When 1T-niobium ditelluride is calculated with rev-vdW-DF2, the calculated E_gap is 0.0 eV. When NbTe2 (C2/m) is measured, the band gap is 0 eV (a metal, no gap).
We ran PBEsol on Ti2Ru (space group Cmcm) and found that its enthalpy of formation is -0.5 eV/atom.